Crystal & Space group & System & Functional & Result & experiment \\
\hline
AlIn$_2$N$_3$ & No. 164 & - & HSE06@PBE & calculated band-gap energy 1.86 eV & - \\
Al$_2$In$_3$BAs$_6$ & No. 8 & - & DFT (PBE) & average distance from the As site to its first coordination shell 2.416 Å & - \\
cubic copper(I) selenide & - & - & PW91 & VRH shear modulus G 8.12 GPa; VRH Young's modulus 23.68 GPa; stiffness matrix element C11 97.63 GPa; stiffness matrix element C12 92.20 GPa; stiffness matrix element C44 16.22 GPa; ν$_{VRH}$ 0.458 & - \\
Mo$_2$ZrHfO$_8$ & No. 21 & - & AM05 & density of states within about 0.4 eV of the Fermi energy 0.379 states/eV per atom; near-E$_F$ spin polarization 66.59 %; highest spin magnetic moment among all atomic sites 1.374 μB & - \\
silicon & - & two-dimensional structure & MACE-MPA-0 (machine-learned potential) & average in-plane Young's modulus of the sheet 23.70 N/m & - \\
CeOSe & No. 216 & in the unit cell of CeOS & DFT (PBEsol) & nearest-neighbor distance averaged over all atoms 2.605 Å; mean distance between the selenium site and the 4 closest atoms 2.605 Å & - \\
Fe2CoPd & P4/mmm & -3.6% biaxial strain in the (001) plane & EAM (force field) & energy relative to the unstrained structure 5.415 meV per atom; average in-plane stress (tensile positive) -2.150 GPa & - \\
mercury chromium sulfide & No. 227 & +1.5% axial strain in the [001] direction & DFT (PBE) & density of states within about 0.4 eV of the Fermi energy 0.049 states/eV per atom; near-E$_F$ spin polarization 39.99 %; highest spin magnetic moment among all atomic sites 3.029 μB & unstrained HgCr2S4 (Fd-3m): ordered moment 2.71 μB (for Cr, 4.2 K) \\
CrZn$_3$ScO$_6$ & No. 160 & - & PBE+U & formation energy per atom -2.32 eV per atom & - \\
Ru$_2$SrBaO$_6$ & No. 225 & - & HSE06 hybrid DFT & highest spin magnetic moment among all atomic sites 1.541 μB & - \\
Mg2SnSiN4 & Aem2 & - & SCAN & m$_e$* 0.26 m₀ & - \\
Cr2PbGeI2 & - & sheet, +1% biaxial strain in its plane & DFT (PBE) & total magnetic moment per atom 1.36 μ_B/atom & - \\
ZrCdAu$_6$Se$_6$ & No. 146 & (0001)-plane biaxial strain: +1.5%, cell clamped out of plane & DFT-LDA & calculated minimum direct band gap 0.709 eV & - \\
BaBSiH & No. 156 & - & DFT (PBEsol) & formation energy per atom -0.20 eV per atom & - \\
pyrargyrite silver thioantimonite & - & (0001)-plane biaxial strain: +2.4%, cell clamped out of plane & DFT-LDA & m$_e$* 0.43 m₀ & - \\
ordered GaTe₀.₂₅Se₀.₂₅S₀.₅ & P3m1, no. 156 & - & PBE+D3(BJ) & stiffness matrix element C33 38.06 GPa; stiffness matrix element C44 10.37 GPa & - \\
Zr$_2$Ba$_3$O$_7$ & No. 139 & - & DFT (PBE) & average volume per atom 16.4 Å³ per atom & - \\
AlAgPCl & No. 160 & - & PBE+D3(BJ) & formation energy per atom -0.41 eV per atom & - \\
Sn$_2$SeO$_3$ & No. 166 & - & WC & calculated minimum direct band gap 1.535 eV & - \\
SnZnCu$_2$O$_4$ & No. 164 & at 2 GPa & rigid-ion Morse (force field) & average volume per atom 13.0 Å³ per atom & - \\
Bi$_2$LiKO$_6$ & No. 155 & - & PET-OMAD-S (machine-learned potential) & average volume per atom 13.6 Å³ per atom & - \\
W$_2$Ba$_3$O$_9$ & No. 167 & - & DFT-LDA & calculated minimum direct band gap 3.419 eV & - \\
AlGa$_2$N$_3$ & No. 156 & under biaxial strain of -1.5% in the (0001) plane & GLLB-SC & calculated minimum direct band gap 3.929 eV & AlGa2N3 (alloy, P63mc): band gap 4.09 eV (film, photoluminescence peak) \\
Rb$_2$BrI & No. 123 & - & GW (G₀W₀@PBE) & calculated minimum direct band gap 5.377 eV & - \\
TaN & P63/mmc & -4.5% biaxial strain in the (0001) plane & r2SCAN meta-GGA & relative change in the (0001) interplanar spacing 1.683 % & - \\
AlGaP2 & P3m1 & - & MACE-MPA-0 (machine-learned potential) & stiffness matrix element C44 36.88 GPa; ν$_{VRH}$ 0.286; estimated Vickers hardness (empirical correlation) 6.594 GPa; polycrystalline longitudinal sound velocity 6.805 km/s; polycrystalline shear wave velocity 3.726 km/s; Debye characteristic temperature from elastic data 448.8 K & - \\
Pd$_3$Rb$_2$Se$_4$ & No. 70 & - & HSE06 hybrid DFT & calculated minimum direct band gap 2.018 eV & - \\
AsTaTe$_4$ & No. 65 & - & MACE-MPA-0 (machine-learned potential) & average volume per atom 30.4 Å³ per atom & - \\
Nb$_3$Ta$_2$As$_5$ & No. 12 & - & DFT-LDA & density of states within about 0.2 eV of the Fermi energy 0.620 states/eV per atom & - \\
Ba2TeO5 & C2/c & - & DFT (PBEsol) & calculated band-gap energy 2.45 eV & - \\
alpha-gallium nitride & - & - & GW (G₀W₀@PBEsol) & calculated band-gap energy 2.85 eV & band gap 3.4 eV (wurtzite, optical) \\
cobalt aluminide & No. 198 & uniaxial strain ∥ [001]: +1%, transverse dimensions constant & SevenNet-l3i5 (machine-learned potential) & energy relative to the unstrained structure 1.037 meV per atom; axial stress under uniaxial loading (tensile positive) 2.678 GPa & - \\